{"formula": "MgBeZn₂Te₄", "sg": "P3m1", "xc": "r2SCAN", "E_f [eV/atom]": -0.61}
{"formula": "PbHg₃S₂Se₂", "sg": "Pmm2", "case": "Aem2 order", "xc": "PET-OMAD-S (machine-learned potential)", "E_f [eV/atom]": -0.21}
{"formula": "Be2Zn5S5Se2", "sg": "R3m", "xc": "PBEsol", "E_f [eV/atom]": -0.78}
{"formula": "CoPt6Ni5", "sg": "Cmmm", "xc": "PBEsol", "E_f [eV/atom]": -0.09}
{"formula": "MnPdP", "sg": "P6̄2m", "xc": "PBEsol", "remark": "not the ground state", "E_f [eV/atom]": -0.39}
{"formula": "CaOF", "sg": "C2/m", "xc": "AM05", "E_f [eV/atom]": -3.16}
{"formula": "Ba₂CaRuSe₆", "sg": "I4/m", "xc": "MACE-MPA-0 (machine-learned potential)", "E_f [eV/atom]": -1.16}
{"formula": "LaGaN₂", "sg": "P3₁21", "xc": "MACE-MPA-0 (machine-learned potential)", "E_f [eV/atom]": -0.93}
{"formula": "YCu₂O₄", "sg": "I4₁/a", "xc": "vdW-DF2", "remark": "doubtful: it includes the strain energy of another functional's geometry", "E_f [eV/atom]": -1.97}
{"formula": "MnFePtNi", "sg": "Pmmm", "xc": "vdW-DF2", "remark": "doubtful: it includes the strain energy of another functional's geometry", "E_f [eV/atom]": -0.01}
{"formula": "NbPd", "sg": "P4/mmm", "xc": "LDA", "E_f [eV/atom]": -0.36}
{"formula": "Ag2ZnGeS4", "sg": "I-42m", "xc": "BEEF-vdW", "E_f [eV/atom]": -0.41, "measured": "Ag2ZnGeS4 (phase not stated): formation enthalpy = -449.2 kJ/mol (298 K)"}
{"formula": "ordered GeTe₀.₇₅Se₀.₂₅", "sg": "Pm3̄m", "xc": "PBEsol", "E_f [eV/atom]": -0.11}
{"formula": "Pb2SnS3", "sg": "Amm2", "xc": "SevenNet-0 (machine-learned potential)", "E_f [eV/atom]": -0.49}
{"formula": "LaHBrI", "sg": "P3̄m1", "xc": "LDA", "E_f [eV/atom]": -1.77}
{"formula": "FeGa₁₂", "sg": "Im3̄", "xc": "PBEsol", "E_f [eV/atom]": -0.04}
{"formula": "D022 VPt3", "sg": "I4/mmm", "xc": "PBEsol", "E_f [eV/atom]": -0.47, "measured": "formation enthalpy = -110 kJ/mol (direct synthesis calorimetry at 1473 K)"}
{"formula": "Ti₃NbFe₂", "sg": "P4/mmm", "xc": "SevenNet-0 (machine-learned potential)", "E_f [eV/atom]": -0.28}
{"formula": "NbSiC₂", "sg": "P6₃mc", "xc": "PET-OMAD-S (machine-learned potential)", "E_f [eV/atom]": 0.11}
{"formula": "ordered In₀.₂₅Al₀.₇₅Sb₀.₂₅As₀.₇₅", "sg": "Pmm2", "xc": "PBEsol", "E_f [eV/atom]": -0.27}
{"formula": "ordered CdPbS₀.₅SeTe₀.₅", "sg": "Amm2", "xc": "r2SCAN", "E_f [eV/atom]": -0.52}
{"formula": "ScHf₅N₄", "sg": "C2/m", "xc": "r2SCAN", "E_f [eV/atom]": -1.65}
{"formula": "ScAsSb", "sg": "P4/nmm", "xc": "TM", "E_f [eV/atom]": -0.64}
{"formula": "Rh₃PtAl₄", "sg": "R3̄m", "xc": "PET-OMat-S (machine-learned potential)", "E_f [eV/atom]": -1.03}
{"formula": "Ni₉InSn₂", "sg": "P6̄m2", "xc": "PET-OMat-S (machine-learned potential)", "E_f [eV/atom]": 0.32}
{"formula": "V₄WC₄O", "sg": "R3̄m", "xc": "r²SCAN+rVV10", "E_f [eV/atom]": -0.74}
{"formula": "RuNi₅", "sg": "Amm2", "xc": "r2SCAN", "remark": "doubtful", "E_f [eV/atom]": 0.10}
{"formula": "TiTaPt2AlCu3", "sg": "Pmm2", "xc": "OFR2", "remark": "doubtful: it includes the strain energy of another functional's geometry", "E_f [eV/atom]": -0.37}
{"formula": "ordered Sn₀.₂₅Ge₀.₇₅", "sg": "P4̄m2", "xc": "PET-OMat-S (machine-learned potential)", "E_f [eV/atom]": 0.04}
{"formula": "SrLi₂SiTe₄", "sg": "I222", "xc": "SOGGA", "E_f [eV/atom]": -0.80}
{"formula": "Sc2CuO4", "sg": "I4/mmm", "xc": "optB88-vdW", "remark": "doubtful: it includes the strain energy of another functional's geometry", "E_f [eV/atom]": -2.83}
{"formula": "lutetium niobate", "sg": "I4₁/amd", "xc": "N12", "E_f [eV/atom]": -3.03}